DFT results

PBE+U predicts that CsMnPdF₅ (Imma) has a cell volume per atom of 18.1 Å³ per atom.
optB88-vdW gives RbKAu₂ (Fm3̄m) a cell volume per atom of 30.6 Å³ per atom.
PBE gives TiPdNi₂Ge₄ (Pm) a cell volume per atom of 15.6 Å³ per atom.
PBEsol gives NaAlZr₂O₆ (P4/mmm) a cell volume per atom of 13.2 Å³ per atom.
In experiments on unstrained Ni3Fe (Pm-3m), the volume is 11.14 Å³/atom (diffraction). EAM (force field) predicts that L12 Ni₃Fe (Pm3̄m) (+1% biaxial strain in the (001) plane) has a cell volume per atom of 11.2 Å³ per atom.
r2SCAN gives In₃P₂Sb (P3m1) a cell volume per atom of 28.7 Å³ per atom.
PET-OMat-S (machine-learned potential) gives MgCdS₂ (P3m1) (-0.5% uniaxial strain along [1-100]) a cell volume per atom of 24.6 Å³ per atom.
As measured, GaBO3 (R-3c) has a volume of 8.53 Å³/atom (100 K, diffraction). PBEsol predicts that calcite-type gallium borate (R3̄c) has a cell volume per atom of 8.8 Å³ per atom.
SevenNet-0 (machine-learned potential) predicts that SrPbSn₂O₆ (I4̄2m) has a cell volume per atom of 13.9 Å³ per atom.
LDA predicts that NaCuBr₂ (P4/mmm) has a cell volume per atom of 20.3 Å³ per atom.
PBEsol predicts that Ni₄InSi (P6̄m2) has a cell volume per atom of 12.1 Å³ per atom.
PBEsol gives ZrSn₂N₄ (P2₁/m) (at 5 GPa) a cell volume per atom of 15.3 Å³ per atom.
PBE gives LiSr₃TaO₆ (R3̄c) a cell volume per atom of 14.5 Å³ per atom.
Experimentally, unstrained Na2Se (Fm-3m) has a volume of 26.31 Å³/atom (diffraction). PET-OMat-S (machine-learned potential) predicts that antifluorite sodium selenide (-1% biaxial strain in the (110) plane) has a cell volume per atom of 26.5 Å³ per atom.
As measured, AgInO2 (R-3m) has a volume of 14.63 Å³/atom (diffraction). optB88-vdW gives delafossite silver indium oxide a cell volume per atom of 15.4 Å³ per atom.
PBEsol predicts that SnGeC₆ (P4̄2m) has a cell volume per atom of 9.5 Å³ per atom.
As measured, SrO (Fm-3m) has a volume of 17.18 Å³/atom (diffraction). PBE+D3 predicts that NaCl-type strontium oxide has a cell volume per atom of 17.2 Å³ per atom.
PBE gives Fe₄Co₃Ni (Cmmm) (+1.5% uniaxial strain along [010]) a cell volume per atom of 11.5 Å³ per atom.
MACE-MPA-0 (machine-learned potential) predicts that TiTaWVC₂ (Pm) (+0.75% uniaxial strain along [100]) has a cell volume per atom of 12.7 Å³ per atom.
rev-vdW-DF2 predicts that CuFeSeTe (Pmm2) (-1.6% biaxial strain in the (001) plane) has a cell volume per atom of 21.1 Å³ per atom.
PET-OMat-S (machine-learned potential) gives FeCo₉ (Amm2) (at 1.5 GPa) a cell volume per atom of 10.7 Å³ per atom.
As measured, unstrained Si3N4 (P63/m) has a volume of 10.40 Å³/atom (295 K, diffraction). PET-OMAD-S (machine-learned potential) gives willemite-II silicon nitride (+1% uniaxial strain along [111]) a cell volume per atom of 9.7 Å³ per atom.
PBE gives MgZnTe2 (P-4m2) (+1% biaxial strain in the (001) plane) a cell volume per atom of 32.1 Å³ per atom.
PET-MAD-S 1.6 (machine-learned potential) gives NaZrAl₄ (Pm) a cell volume per atom of 19.1 Å³ per atom.